tetragonal Ag2BeSnS4 (I-42m, no. 121) by r²SCAN => shear modulus of elasticity 22 GPa, modulus of elasticity 60 GPa
monoclinic SnTa2O6 (C2, no. 5) by r²SCAN => mass density 7.24 g cm⁻³, cohesive energy 6.67 eV/atom
hexagonal Zr4CuC2 (P63/mmc, no. 194) by r²SCAN => atomic volume 16.5 Å^3/atom
triclinic Bi7As9O23 (P1, no. 1) by r2SCAN+rVV10 => enthalpy of formation -1.33 eV/atom
Cu2Cd2Zn2GeS7 (Imm2) by r²SCAN => K_0 71 GPa
NiPt8 (I4/mmm), neutral Ni vacancy by r²SCAN => change in net spin moment caused by a single vacancy -3.02 μ_B
monoclinic Ca10VO4(PO4)5F2 (Pm, no. 6) by r²SCAN => atomic volume 12.6 Å^3/atom
trigonal Cs4Rb2MgV2O8Te (P-3m1, no. 164), substitutional N impurity at the O site (N_O) by r2SCAN, against HSE06's band edges => depth of the impurity acceptor level above the top of the valence band 0.64 eV, distance of the deepest charge transition level from the closer band edge 0.64 eV
pašavaite (Pd3Pb2Te2) by r2SCAN+rVV10 => shear modulus of elasticity 21 GPa, modulus of elasticity 55 GPa
monoclinic Ba2LuScH2O4 (C2, no. 5) by r²SCAN => computed E_gap 3.92 eV
monoclinic TlCu6Pd25S14 (Cm, no. 8), (001) surface plane by RPBE => ΔE_H (RPBE) -0.27 eV
NdWN3 (Pca21), (010) surface by r²SCAN (remark: 4f levels left out) => ionization energy 5.42 eV
orthorhombic NiFe4Te4 (Pmm2, no. 25) by r²SCAN => mass density 6.73 g cm⁻³, cohesive energy 3.68 eV/atom, density of states at the Fermi level 0.327 per eV per atom
tetragonal BeAl2GeAs4 (I-42m, no. 121) by DD-r2SCANH with spin-orbit coupling => computed E_gap 1.44 eV
HfFeSn (F-43m), species: As Ge Sb by r²SCAN => energy given off on taking up solid As 1.92 eV per As atom, relative mass increase Δm/m_0 for the first As uptake step 3.2 %, energy liberated on absorbing solid Ge 1.3 eV per Ge atom, relative mass increase Δm/m_0 for the first Ge uptake step 3.1 %, energy given off on taking up solid Sb 0.46 eV per Sb atom, relative mass increase Δm/m_0 for the first Sb uptake step 6.5 %
breithauptite (NiSb) (P63/mmc) by r²SCAN => K_0 125 GPa
Fe4O5 (Cmcm) by r2SCAN+U => atomic volume 10.0 Å^3/atom; vs expt.: volume 9.94 Å³/atom (diffraction)
cubic lutetium pyrogermanate by r²SCAN => shear modulus of elasticity 131 GPa, modulus of elasticity 329 GPa
BiZr31O64 (Amm2) by r²SCAN => mass density 6.17 g cm⁻³, energy above the lowest-energy combination of other phases 34 meV atom⁻¹, cohesive energy 7.38 eV/atom
monoclinic YNb3O9 (P21, no. 4) by HSE => computed direct gap E_g^dir 4.66 eV, computed E_g (with SOC) 4.48 eV
ε1-copper germanide by revTPSS => computed E_gap 0.00 eV
tetragonal Hf6Os4Au3 (I4/mmm, no. 139) by r²SCAN => mass density 17.44 g cm⁻³, energy above the lowest-energy combination of other phases 65 meV atom⁻¹, cohesive energy 6.87 eV/atom, density of states at the Fermi level 0.26 per eV per atom
LaTiSbO6 (P-1) by HSEsol => net magnetic moment μ 0.00 μB/atom
trigonal Sr9Lu3ScGa2O18 (P-3c1, no. 165) by HSE => computed E_gap 5.20 eV